Simulation summary

Crystal, Symmetry, Theory, Result, experiment
Zr2SnO5, Cmmm, HSE06, calculated min. direct gap 2.39 eV; crystallographic density Dx 5.65 g/cm³; energy relative to competing phases 265 meV/atom, -
Cd4SeS3, Pmn2_1, HSE06, calculated min. direct gap 2.04 eV, -
Ag2BeSnS4, I-4, r2SCAN, calculated min. direct gap 1.41 eV, -
double perovskite Sr2InTaO6, -, HSE06, calculated min. direct gap 6.00 eV, "band gap 3.84 eV (powder, diffuse reflectance)"
AgBSe2, I-42d, HSE06, calculated min. direct gap 2.56 eV; bandgap calculated with spin–orbit coupling (SOC) 2.52 eV, -
stannite CuZn2InS4, -, HSE06, calculated min. direct gap 2.09 eV, -
K3CaHP2O8, C2/m, HSE06+D3, calculated min. direct gap 7.09 eV; crystallographic density Dx 2.85 g/cm³; energy relative to competing phases -23 meV/atom, -
CaLaAlO4, I4mm, r2SCAN, calculated min. direct gap 3.89 eV, -
AgMgGaTe3, Cm, HSE06, calculated min. direct gap 1.04 eV; bandgap calculated with spin–orbit coupling (SOC) 0.93 eV; crystallographic density Dx 5.06 g/cm³; energy relative to competing phases 27 meV/atom, -
CuMgVO4, Cmcm, HSE06, calculated min. direct gap 2.83 eV, -
YBi3Te6, R3m, HSE06+D3, calculated min. direct gap 0.91 eV; crystallographic density Dx 7.60 g/cm³; energy relative to competing phases 25 meV/atom, -
Li2CdSiTe4, I-42m, HSE06, calculated min. direct gap 2.09 eV, -
alpha-quartz GeO2, P3221, HSE06, calculated min. direct gap 5.58 eV; crystallographic density Dx 4.11 g/cm³; energy relative to competing phases 11 meV/atom, "band gap 6.6 eV (hexagonal, quartz type), density 4.25 g/cm³ (hexagonal, 298 K)"
Bi2Sn2Te5, P-3m1, HSEsol, calculated min. direct gap 0.60 eV; crystallographic density Dx 7.33 g/cm³; energy relative to competing phases 1 meV/atom, -
Sn2SeS, P2_1/c, HSE06, calculated min. direct gap 1.39 eV, -
V3MoO6, R32, HSE06, calculated min. direct gap 1.62 eV, -